Q: What does HSE give for hafnium titanium oxide (Hf2TiO) (Cc, No. 9)?
A: The lowest zone-center optical phonon frequency (negative if imaginary) is 84.60 cm⁻¹.

Q: What does HSE06+BSE give for wurtzite-derived beryllium silicon nitride (-0.5% equibiaxial strain in (010))?
A: The refractive index at 589 nm including excitonic effects is 2.144.

Task: estimate the HSE result for cesium barium iodide (CsBaI3) (Cmcm, No. 63).
Answer: D_calc 4.013 g/cm³, average distance from each atom to its closest neighbor 3.522 Å, lattice constant a 5.076 Å, length of lattice vector b 16.73 Å, cell length c 12.69 Å and avg. NN distance at the Ba site (6 neighbors) 3.452 Å
As measured, CsBaI3 (phase not stated) has a density of 4.8 g/cm³ (single crystal, Eu-doped).

Q: What does SevenNet-l3i5 (machine-learned potential) give for Ag4S2SiSnTe4 (Cm, No. 8) (under uniaxial strain of +3.6% in the [010] direction) (remark: doubtful: it relaxed to a cell whose proportions differ from the given one's by over 8%)?
A: The E_strained − E_unstrained is 2.058 meV/atom and the uniaxial normal stress (compression negative) is 0.662 GPa.

Task: estimate the DFT-LDA result for CuHgLiS4Si (I-4, No. 82).
Answer: me* 0.21 m_0

Task: estimate the SevenNet-0 (machine-learned potential) result for platinum gold oxide (PtAuO2) (P2/m, No. 10).
Answer: volume 15 Å3/atom

Q: What does DFT-LDA give for chalcopyrite copper thiogallate?
A: The volume is 18 Å3/atom.
Experimentally, CuGaS2 (I-42d) has a volume of 18.75 Å³/atom (diffraction).

Q: What does M06-2X give for Br3I3K2S (Fmm2, No. 42) (+2.4% equibiaxial strain in (001), other strain components zero)?
A: The theoretical smallest valence-to-conduction band gap at the same k-point is 3.978 eV.